DFT results

TaWReS6 [Cm]
functional: LDA
hole effective mass mh* harmonically averaged over directions: 0.777 m₀

θ-Al2Cu [I4/mcm], Nb substituting for Cu, 6.25% Nb
functional: MS-B86bl
electronic density of states near the Fermi level (within about 0.4 eV): 0.363 states/eV per atom

hexagonal HfIrGe [No. 186], neutral Ir monovacancy, periodic cell with 36 atoms
functional: LDA
electronic density of states near the Fermi level (within about 0.4 eV): 0.564 states/eV per atom

HfTaSi, film, in (001) orientation,, ≈7-Å-thick layer with the outermost Hf substituted by Zr, indices in the ordered crystal's lattice basis
functional: PBEsol
E_vac − EF: 3.2 eV

tetragonal Ti2TaNb3Mn6 [No. 107]
functional: MACE-MPA-0 (machine-learned potential)
bulk modulus B0: 226 GPa

CaCu2Al [R3m]
functional: MS-PBEl
remark: doubtful: it includes the strain energy of another functional's geometry
heat of formation: -0.2 eV/atom

hexagonal perovskite Ba5Ta4O15, H atom occupying an O lattice site (site 3 of 3), substituted fraction x = 1/15
functional: HSE06
theoretical largest gap near EF: 3.856 eV
theoretical HOMO-LUMO gap: 0.000 eV
net μ_spin per cell: 1 μB
highest spin moment of any atom: 0.297 μB
experiment: undoped Ba5Ta4O15 (P-3m1): band gap = 3.98 eV (powder, UV-vis diffuse reflectance)

SrMg2PtIn [I4mm], (100) surface, 6.6 Å film
functional: LDA
theoretical bandgap energy: 0.0 eV

rhombohedral Fe2SnBiO6 [No. 146]
functional: r²SCAN
remark: not the ground state; doubtful: the run may have ended in a false, metastable or unconverged electronic or spin state
electronic density of states near the Fermi level (within about 0.4 eV): 0.381 states/eV per atom

La2Pd2SiAs [P-6m2]
functional: PET-OMAD-S (machine-learned potential)
heat of formation: -1.1 eV/atom

Y2FeGa6, (111) film, about 15 Å thick (on the ordered crystal's own axes)
functional: PBEsol
lattice parameter along the a axis: 6.056 Å
nearest-neighbor distance averaged over all atoms: 2.538 Å
distance between the outermost atomic planes: 12.91 Å

orthorhombic La3Cu [No. 44]
functional: HSE06
electronic density of states near the Fermi level (within about 0.4 eV): 0.872 states/eV per atom

orthorhombic NaHCN2 [No. 57], neutral N-on-C antisite defect, 40-site supercell, all Δμ = 0 relative to the elemental phases
functional: SCAN+rVV10
remark: doubtful: it includes the strain energy of another functional's geometry
energy of formation: 2.3 eV

monoclinic Ba2LaYSe4 [No. 10], neutral Y-on-Ba antisite defect (site 2 of 2), periodic cell with 32 atoms
functional: r²SCAN
electronic density of states near the Fermi level (within about 0.4 eV): 0.431 states/eV per atom

InGaAsP [P1]
functional: rVV10
remark: doubtful: it includes the strain energy of another functional's geometry
ΔE_mix vs. Cmmm InGaP2 and Cmmm InGaAs2: 5.807 meV/atom

rhombohedral CsRbO [No. 160]
functional: PBEsol
remark: doubtful
average high-frequency dielectric constant: 4.459
long-wavelength refractive index n∞ averaged over polarisation directions: 2.112

L12 Pt3Sn [Pm-3m], Ag substituting for Sn, 1 in 8
functional: HSE06
ΔE_sub: 2.2 eV

Sn3GeO8 [Immm], (010) surface, 9.9 Å film
functional: LDA
remark: doubtful: it includes the strain energy of another functional's geometry
surface energy γ: 1.5 J/m^2

monoclinic In4Ga2P5As [No. 6], neutral In monovacancy (site 1 of 4), 24-site supercell, all Δμ = 0 relative to the elemental phases
functional: r²SCAN
energy of formation: 4.1 eV

hexagonal CaLa3Te4 [No. 194], neutral native La interstitial, periodic cell with 64 atoms
functional: v2-sregTM
electronic density of states near the Fermi level (within about 0.4 eV): 0.633 states/eV per atom

tetragonal CaCrNiAs2 [No. 119]
functional: r²SCAN
remark: doubtful
electronic density of states near the Fermi level (within about 0.4 eV): 0.375 states/eV per atom
DOS spin polarization near EF: 64.15 %
highest spin moment of any atom: 2.742 μB

tetragonal Rh2CuAl [No. 123], neutral Al-on-Rh antisite defect, 32-site supercell, all Δμ = 0 relative to the elemental phases
functional: PET-OMAD-S (machine-learned potential)
energy of formation: -0.3 eV

TaMo3 [P-1]
functional: SG4
electronic density of states near the Fermi level (within about 0.4 eV): 0.497 states/eV per atom

tetragonal ZrTaC2(101) surface [No. 129], 9.1-Å-thick slab
functional: HISS
electronic density of states near the Fermi level (within about 0.2 eV): 0.165 states/eV per atom